Computed values

Calculations on As incorporated on the Ge sublattice (AsGe) (site 3 of 6) in SiGe (Cm, No. 8) (substitution level 1/18) with DFT (PBEsol) (remark: doubtful) yield a substitutional energy of 0.30 eV.
With PBE+D3(BJ), we obtain for SnMoS<sub>4</sub> (Pmmn, No. 59) a DOS within ~0.4 eV of E<sub>F</sub> of 0.371 states/eV per atom.
With HSE06@PBE, we obtain for the (110) surface of HfSnS4 (Imma) (10.3 Å film) a theoretical energy band gap of 1.98 eV.
With DFT-LDA, we obtain for an ultrathin sheet of BiSb<sub>3</sub>Te<sub>6</sub> (Pm, No. 6) (2-layer slab) a theoretical smallest direct gap of 0.458 eV. In experiments on bulk BiSb3Te6 (alloy, R-3m), the band gap is 0.17 eV (FTIR absorption edge).